BSb (boron antimonide) (F-43m, cubic)
functional: BEEF-vdW
cell parameter a: 5.295 Å

NiTa2O6 (nickel tantalate) (P4_2/mnm, tetragonal)
functional: MS2
cell parameter a: 4.728 Å
c lattice constant: 9.049 Å
observed: a = 4.716, c = 9.116 Å (50 K, neutron powder diffraction)

In4(P2S6)3 (P21/c)
functional: rev-vdW-DF2
cell parameter a: 6.831 Å
b lattice parameter: 10.577 Å
c lattice constant: 18.302 Å
β angle: 107.45 degrees

GdAl2 (Fd-3m)
functional: PBE+D3
cell parameter a: 7.803 Å
observed: a = 7.906 Å (Cu2Mg type)

NaCl-type calcium telluride
functional: rev-vdW-DF2
cell parameter a: 6.339 Å
observed: a = 6.34 Å (rock-salt, 298 K)

BaB6 (barium hexaboride) (Pm-3m, cubic)
functional: PBE+D3
cell parameter a: 4.237 Å
observed: a = 4.268 Å (cubic hexaboride)

double perovskite Ba2CoWO6
functional: revPBE
cell parameter a: 8.222 Å
observed: a = 8.103 Å (diffraction)

ZrSiO4 (I41/amd)
functional: vdW-DF3-opt2
cell parameter a: 6.630 Å
c lattice constant: 6.013 Å
observed: a = 6.604, c = 5.979 Å (zircon, 298 K, X-ray diffraction)

Pb7Bi4Se13 (C2/m)
functional: PBE
cell parameter a: 14.314 Å
b lattice parameter: 4.281 Å
c lattice constant: 24.010 Å
β angle: 96.72 degrees
observed: a = 13.991, b = 4.262, c = 23.432 Å (300 K, on the paper's own axes)

α-NiS (P63/mmc)
functional: optB88-vdW
cell parameter a: 3.457 Å
c lattice constant: 5.227 Å
observed: a = 3.443, c = 5.362 Å (β, NiAs type, quenched from 600 °C, X-ray powder diffraction)

laurite (ruthenium disulphide)
functional: PBEsol
cell parameter a: 5.580 Å
observed: a = 5.59 Å (laurite, natural crystal, X-ray diffraction)

La3Si2 (lanthanum silicide) (P4/mbm, tetragonal)
functional: r2SCAN
cell parameter a: 7.954 Å
c lattice constant: 4.471 Å
observed: a = 7.87, c = 4.5 Å

Ir2S3 (iridium sesquisulfide) (Pbcn, orthorhombic)
functional: revPBE+D3
cell parameter a: 8.405 Å
b lattice parameter: 5.981 Å
c lattice constant: 6.104 Å

Ba2V2Te2O11 (P2_1/m, monoclinic)
functional: BEEF-vdW
cell parameter a: 7.717 Å
b lattice parameter: 7.819 Å
c lattice constant: 9.821 Å
β angle: 94.02 degrees

LuSi (lutetium monosilicide) (Cmcm, orthorhombic)
functional: SCAN
cell parameter a: 4.121 Å
b lattice parameter: 10.187 Å
c lattice constant: 3.725 Å
observed: a = 4.15, c = 3.75 Å (on the paper's own axes)

Ba2In2Se5 (Pbca)
functional: LAK
cell parameter a: 12.553 Å
b lattice parameter: 13.989 Å
c lattice constant: 13.541 Å
observed: a = 12.225, b = 13.657, c = 13.182 Å (diffraction, on the paper's own axes)